First-principles data

We ran PBEsol on GaScO3 (space group Pcca) and found that its energy of formation is -2.70 eV per atom.

We ran PET-OMAD-S (machine-learned potential) on Nb2Hf2CN3 (space group P4mm) and found that its energy of formation is -1.44 eV per atom.

We ran MS0 on Al3P2As (space group Imm2) and found that its volume is 21.4 Å³ per atom.

We ran rVV10 on Sn4Te5Se3 (space group P3m1) and found that its density is 6.163 g/cm³, its mean distance to the nearest neighbour is 2.979 Å, its lattice constant a is 8.638 Å, its lattice constant c is 5.627 Å and its mean distance from Te to its 3 nearest neighbours is 3.102 Å.

When MgAs2O4 (space group C2/m) is calculated with MACE-MPA-0 (machine-learned potential), the energy of formation is -1.71 eV per atom.

We ran Stillinger-Weber (force field) on ordered Cd0.5Zn0.5S (space group P-4m2) (+1.6% uniaxial strain along [001]) and found that its volume is 22.3 Å³ per atom.

When AsSO3F (space group P21/m) is calculated with HSE06, the lowest optical phonon at the zone centre (negative if imaginary) is -139.8 cm⁻¹.

We ran HISS+SOC on inverse perovskite AlSc3N and found that its density of states within about 0.4 eV of the Fermi level is 0.368 states/eV per atom.

We ran PBEsol on SnCu2Zr (space group P63/mmc) and found that its energy of formation is -0.33 eV per atom.

In experiments on MgF2 (P42/mnm), the optical gap is 11.8 eV (single crystal). When MgF2 (space group Fd-3m) is calculated with PBEsol+D3(BJ), the calculated smallest direct gap is 6.629 eV.

Measurements on GaP (zincblende, F-43m) find a thermal conductivity of 0.8 W/(cm K) (300 K). We ran r2SCAN on GaP (space group Pa-3) and found that its lowest optical phonon at the zone centre (negative if imaginary) is 95.06 cm⁻¹, its mean lattice thermal conductivity at 300 K is 30.60 W/(m K) and its mean lattice thermal conductivity at 300 K with a single isotope of each element is 31.50 W/(m K).

Experimentally, Ba (Im-3m) has a volume of 63.44 Å³/atom (300 K, diffraction). When Ba (space group Cmcm) is calculated with LDA, the volume is 54.1 Å³ per atom.

We ran PBEsol on ordered In0.8Al0.2P (space group I-4m2) and found that its hole mass (harmonic mean over directions) is 0.175 m_e, its shear modulus (Hill average) is 34.64 GPa, its Young's modulus (Hill average) is 89.30 GPa, its elastic constant C11 is 125.0 GPa and its elastic constant C12 is 32.37 GPa.

When NiAs-type PdTe (+1.2% uniaxial strain along [1-100]) is calculated with LDA, the density of states within about 0.2 eV of the Fermi level is 0.497 states/eV per atom, the mean Fermi velocity is 5.932 10⁵ m/s, the energy relative to the unstrained cell is 0.589 meV/atom and the uniaxial stress, positive in tension is 0.833 GPa.

When IrLa2Ca (space group R-3m) is calculated with PBEsol, the volume is 35.8 Å³ per atom.

When Bi2Na2O2SSe (space group P4mm) (+1.5% uniaxial strain along [001], other dimensions held) is calculated with PBEsol, the calculated band gap is 0.89 eV.

When Mg2LaAg2 (space group I4/mmm) is calculated with PBEsol, the resistivity times mean free path, ρλ (along c) is 11.47 10⁻¹⁶ Ω m².

When HgAg2GeS2Te2 (space group Fmm2) is calculated with BEEF-vdW, the density of states within about 0.2 eV of the Fermi level is 0.083 states/eV per atom.

When TiTaSi (space group I4/mmm) is calculated with HSE06 (remark: without LO-TO splitting), the top optical phonon is 426 cm⁻¹.

We ran HSE06 on ZnSrAsH (space group P3m1) and found that its calculated band gap is 2.07 eV.

We ran vdW-DF-cx on Sn2Au2MgSr (space group P-3m1) and found that its energy of formation is -0.56 eV per atom.

When InNaRb2F6 (space group I4/m) is calculated with r2SCAN (remark: doubtful), the calculated smallest direct gap is 6.478 eV.

We ran PET-MAD-S 1.6 (machine-learned potential) on CdGe3C2 (space group P3m1) (at 5 GPa) and found that its lowest optical phonon at the zone centre (negative if imaginary) is 69.74 cm⁻¹.

We ran r2SCAN on SnCa2O4 (space group Pbam) and found that its static permittivity is 11.7.

When BaMg2SbBi (space group P3m1) is calculated with HSE06, the calculated band gap is 1.30 eV.

We ran r2SCAN on SnCdCu2SeTe3 (space group Cm) (-1.5% uniaxial strain along [010]) (remark: without LO-TO splitting) and found that its top optical phonon is 203 cm⁻¹.

When ordered Ge0.5Si0.5O2 (space group Cmmm) (-2% biaxial strain in the (001) plane) is calculated with HSEsol, the calculated smallest direct gap is 5.514 eV.

When TiZrNSe (space group P-6m2) is calculated with BEEF-vdW, the volume is 14.8 Å³ per atom.

We ran PET-OMat-S (machine-learned potential) on SnCdCs2I6 (space group Fm-3m) and found that its shear modulus (Hill average) is 6.47 GPa, its Young's modulus (Hill average) is 17.17 GPa, its elastic constant C11 is 28.81 GPa, its elastic constant C12 is 10.31 GPa, its elastic constant C44 is 5.08 GPa and its Poisson's ratio (Hill average) is 0.326.

We ran WC on TaNb5C3 (space group R3) and found that its density of states within about 0.2 eV of the Fermi level is 0.391 states/eV per atom.

When HfZrS3Te (space group P3m1) (+1.5% biaxial strain in the (0001) plane, other dimensions held) is calculated with rVV10 (remark: without LO-TO splitting), the top optical phonon is 303 cm⁻¹.

We ran PBEsol on Ba2SbAsO6 (space group Fm-3m) and found that its energy of formation is -2.03 eV per atom.